First-principles data

At the DFT (r2SCAN) level, CeScSi (I4/mmm) shows a Ce atomic magnetic moment μ(Ce) of 1.21 Bohr magnetons, a Sc atomic magnetic moment μ(Sc) of 0.26 Bohr magnetons and a Si atomic magnetic moment μ(Si) of -0.06 Bohr magnetons. When CeScSi (P-1) is measured, the ordered moment is 1.51 μB (for Ce, 1.5 K, neutron powder diffraction).
At the DFT (r2SCAN) level, ScGaTeO6 (P-31c) shows a shear modulus of 94.2 GPa, a Young's modulus of 240 GPa, a Poisson ratio of 0.28, a theoretical density of 5.59 g/cc, a bulk modulus B of 173 GPa and a universal anisotropy of 0.24.